Within r2SCAN, W (Im-3m) is found to have a volume of 15.9 Å³ per atom. When W (Im-3m) is measured, the volume is 15.85 Å³/atom (diffraction).
Within r2SCAN, Al₃Ni₂CoSi₄ (I4/mmm) is found to have a net magnetic moment μ of 0.00 Bohr magnetons per atom.
GaIn₁₆Ba₂₄P₃₁ (P1) was studied in HSEsol, where its volume equals 29.4 Å³ per atom.
CaLu2Rh2GeSi2 (Cmcm) was studied in r2SCAN, where its net magnetic moment μ equals 0.00 Bohr magnetons per atom.
Pd3BiSbTe2 (P3m1) was studied in r2SCAN+rVV10, where its volume equals 22.9 Å³ per atom.
Within r2SCAN, NbTiZrO₆ (P2₁/c) (remark: the magnetic order is undecided) is found to have a maximum local magnetic moment of 0.42 μ_B, a μ_0M_s of 0.12 T, an absolute spin polarisation at the Fermi level of 100 % and a magnetic energy difference ΔE = E_other − EFM (lowest-energy other order) of 2 meV per magnetic atom.
La3CBi (Pm-3m) was studied in r2SCAN+rVV10, where its K0 equals 67 GPa.
CuSr₂SIF₂ (P4/nmm) was studied in r2SCAN, where its net magnetic moment μ equals 0.00 Bohr magnetons per atom.
Within r2SCAN, Tl4WO5 (I4) (remark: without LO-TO splitting) is found to have an ω_max(Γ) of 757 cm⁻¹.
Within the study of a defect (r2SCAN, against HSE06's band edges, with one trapped carrier's self-interaction removed), substitutional As on the Se site (As_{Se}) in La₄O₄TeSe (P4/mmm) is found to have an E_f(defect) at EF = (EV + EC)/2 for the most favorable chemical potentials of -0.10 eV.
Mn₁₅SrTeS₁₅ (Cm) was studied in HSE06, where its calculated electronic band gap equals 2.66 eV.
the (0 0 1) NbThGe surface (P4/nmm) was studied in r2SCAN, where its CO adsorption energy (r2SCAN) equals -2.39 eV, its NH₃ adsorption energy (r2SCAN) equals -0.78 eV and its adsorption energy of CO relative to that of NH₃ at the r²SCAN level equals -1.61 eV.